{"formula": "3R β-CuCNS", "sg": "#160", "xc": "PBEsol", "calculated smallest direct gap [eV]": 2.386, "measured": "CuCNS (rhombohedral beta-CuCNS, R3m): smallest direct gap = 3.84 eV (film, UV-vis absorption)"}
{"formula": "K2CaCdSb2 (potassium calcium cadmium antimonide)", "sg": "#115", "case": "-1.2% uniaxial strain parallel to [100]", "xc": "HSE06", "volume [Å³ per atom]": 34.8}